| Compound | Space group | Case | Functional | Remark | Result | expt. |
|---|---|---|---|---|---|---|
| HfSi | Cmmm | - | PET-OMat-S (machine-learned potential) | doubtful: it relaxed to a cell whose proportions differ from the given one's by over 8% | volume 18 Å3/atom | HfSi (Pnma): volume 16.97 Å³/atom (diffraction) |
| tetragonal TeSe$_{3}$ | No. 123 | - | LAK | doubtful: it includes the strain energy of another functional's geometry | energy difference ΔE with respect to the Cmmm ordered configuration 57.09 meV per atom | - |
| tetragonal ordered Sn$_{0.2}$Si$_{0.8}$C | No. 119 | -1.5% (001) biaxial strain | DFT (PBE) | doubtful | ε$_{s}$ 11 | - |
| CuAu-ordered GaAs$_{0.5}$Sb$_{0.5}$ | No. 115 | - | PET-OMat-S (machine-learned potential) | - | volume 27 Å3/atom | - |
| trigonal Ga$_{2}$InN$_{3}$ | No. 164 | - | PET-MAD-S 1.6 (machine-learned potential) | - | formation energy from the elements -0.1 eV atom⁻¹ | - |
| AlTaO4 | Cmc21 | +2.25% shear strain between [001] and [010] | DFT (PBEsol) | doubtful | m$_{h}$* (harmonic average over directions) 1.258 m_0 | - |
| ordered W$_{0.5}$Mo$_{0.5}$Se$_{2}$ | - | two-dimensional crystal, uniaxial strain ε$_{yy}$ = +1.5%, y in-plane and ⊥ shortest lattice vector | HSEsol | - | E$_{vac}$ − E$_{CBM}$ 3.8 eV | - |
| cubic PdHf$_{2}$ | No. 225 | - | DFT (PBE) | - | mass per unit volume 11.45 g/cm^3; average nearest-neighbor distance 2.795 Å; lattice parameter along the a axis 6.455 Å; average distance from the Hf site to its 4 nearest neighbors 2.795 Å | - |
| AuCu3-type ScIn3 | Pm-3m | - | DFT (PBEsol) | - | volume 22 Å3/atom | volume 22.18 Å³/atom (diffraction) |
| HgBr2 | P42/nmc | -3% biaxial strain in the (001) plane, other dimensions held | rev-vdW-DF2 | without LO-TO splitting | highest optical phonon frequency at Γ 174 cm-1 | - |
| SnSi3C4 | P3m1 | -3% biaxial strain in the (0001) plane | LAK | - | calculated band gap 1.3 eV | - |
| Ge3Si11 | R3m | -1% uniaxial strain along [0001] | DFT (PBEsol) | - | lattice parameter along the a axis 3.883 Å; lattice parameter c 65.71 Å; mass per unit volume 3.059 g/cm^3; average nearest-neighbor distance 2.351 Å; minimum distance from Ge to its nearest neighbors 2.378 Å; longest Ge–neighbour distance in the first coordination sphere 2.430 Å | - |
| pyrite-type PtSb$_{2}$ | No. 205 | - | DFT (LDA) | - | lowest zone-center optical phonon frequency (negative if imaginary) 75.77 cm-1 | - |
| ZrSnTe4 | P-3m1 | - | r2SCAN+D3(BJ) | - | formation energy from the elements -0.6 eV atom⁻¹ | - |
| cubic CaTiO$_{3}$ | No. 221 | - | DFT (r2SCAN) | - | mass per unit volume 3.930 g/cm^3; average nearest-neighbor distance 2.089 Å; lattice parameter along the a axis 3.858 Å; average distance from the Ca site to its 12 nearest neighbors 2.728 Å | a = 3.85 Å (cubic perovskite, pseudocubic); CaTiO3 (perovskite, Pnma): density 4 g/cm³ (specific gravity) |
| CsLiO | Cmcm | - | DFT (PBEsol) | without LO-TO splitting | highest optical phonon frequency at Γ 815 cm-1 | - |
| Mg2CdZnO4 | P3m1 | - | DFT (PBEsol) | - | volume 13 Å3/atom | - |
| B12PbGe | P4/mmm | - | PET-MAD-S 1.6 (machine-learned potential) | - | formation energy from the elements 0.2 eV atom⁻¹ | - |
| tetragonal MgCdPb$_{2}$O$_{4}$ | No. 99 | at 2 GPa | rev-vdW-DF2 | - | relative volume change -7.322 % | - |
| tetragonal GdAgOSe | No. 109 | - | SevenNet-l3i5 (machine-learned potential) | without LO-TO splitting | highest optical phonon frequency at Γ 469 cm-1 | - |
| cubic BaSnO3 | Pm-3m | started as Pm-3m | DFT (PBEsol) | - | formation energy from the elements -2.3 eV atom⁻¹ | - |
| Hf2Zr3O10 | R-3m | at 8 GPa | DFT (PBE) | - | volume 11 Å3/atom | - |
| orthorhombic RuCuAl$_{2}$ | No. 65 | -1.5% equibiaxial strain in (100), other strain components zero | optB88-vdW | - | electronic density of states near the Fermi level (within about 0.4 eV) 0.293 states/eV per atom | - |
| tetragonal RuNiAl$_{4}$ | No. 139 | -1.5% equibiaxial strain in (001), other strain components zero | DFT (PBEsol) | - | average nearest-neighbor distance 2.469 Å; minimum distance from Ni to its nearest neighbors 2.469 Å; longest Ni–neighbour distance in the first coordination sphere 2.706 Å | - |
| L11 NiCu | No. 166 | uniaxial [1$\bar{1}$00] strain of -0.8% | EAM (force field) | - | strain energy E$_{s}$ 0.433 meV per atom; σ (uniaxial, tension positive) -1.501 GPa | - |
| NiAs-type MoN | P63/mmc | +1% biaxial strain in the (0001) plane | PET-OMat-S (machine-learned potential) | - | strain energy E$_{s}$ 3.613 meV per atom; mean in-plane stress (negative in compression) 5.675 GPa | - |
| orthorhombic ZrTiN$_{2}$Br$_{2}$ | No. 25 | - | DFT (LDA) | doubtful | m$_{h}$* (harmonic average over directions) 0.441 m_0 | - |
| Ni2GaBi | Pmc21 | - | r2SCAN+rVV10 | - | electronic density of states near the Fermi level (within about 0.2 eV) 0.316 states/eV per atom | - |
| trigonal Ga$_{2}$CO | No. 156 | at 10 GPa | DFT (PBEsol) | - | volume 12 Å3/atom | - |
| monoclinic MgTiO$_{3}$ | No. 12 | +3% equibiaxial strain in (001), other strain components zero | rSCAN | - | effective mass of electrons 4.94 m_0 | - |
| monoclinic In$_{2}$Ga$_{5}$P$_{2}$Sb$_{5}$ | No. 8 | - | PBE+D3 | doubtful: it includes the strain energy of another functional's geometry | formation energy from the elements -0.2 eV atom⁻¹ | - |
| tetragonal FeCo$_{6}$Pt$_{7}$ | No. 123 | at 10 GPa | vdW-DF-cx | - | electronic density of states near the Fermi level (within about 0.4 eV) 1.168 states/eV per atom; DOS spin polarization near E$_{F}$ -51.71 %; highest spin moment of any atom 2.829 Bohr magnetons | - |